- D023 hafnium trialuminide in No. 139: vdW-DF-cx V/N 16.9 Å^3/atom
- half-Heusler TiCoSn: rev-vdW-DF2 magnetic moment 0.00 Bohr magnetons per atom; vs observed: saturation moment per atom = 0.119 μB (C1_b half-Heusler)
- B1 rubidium fluoride: LAK v_L 3.82 km/s, transverse sound velocity 2.03 km/s, Debye temperature 233 K; vs observed: longitudinal speed of sound = 3.416 km/s (rock salt, 295 K, Hill average of single-crystal constants, ultrasonic pulse), transverse speed of sound = 1.828 km/s (rock salt, 295 K, Hill average of single-crystal constants, ultrasonic pulse), Debye temperature = 212 K (NaCl structure, 298 K, from elastic constants)
- B1 potassium fluoride: r2SCAN lattice constant a 5.330 Å; vs observed: a = 5.34 Å (298 K, x-ray diffraction)
- chalcopyrite CuInSe2 in I-42d: PBE bulk modulus B 53 GPa; vs observed: bulk modulus = 53.6 GPa (chalcopyrite)
- AgTe in Pnma, on the r2SCAN structure: HSE06 with spin-orbit coupling theoretical smallest direct band-gap energy E_g,dir 0.73 eV; vs observed: band gap = 0.73 eV (orthorhombic)
- LiCrGe2O6 pyroxene: r2SCAN Cr spin magnetic moment m_s 2.37 μ_B; vs observed: ordered moment = 2.33 μB (monoclinic pyroxene, low-temperature, powder, for Cr, neutron diffraction)
- spinel CuRh2S4 in Fd-3m: BEEF-vdW E_form -0.42 eV/atom
- BGSe (BaGa4Se7) in No. 7: revPBE V/N 29.2 Å^3/atom; vs observed: volume = 26.01 Å³/atom (93 K, diffraction)
- terbium phosphate (TbPO4) in No. 141: revPBE+D3, under hydrostatic pressure bulk modulus B 141 GPa
- CsCl-type TiFe: r²SCAN+D4 magnetic moment 0.00 Bohr magnetons per atom
- sillenite bismuth silicon oxide: PBE0 theoretical bandgap energy 4.38 eV; vs observed: band gap = 3.25 eV (single crystal, spectroscopic ellipsometry)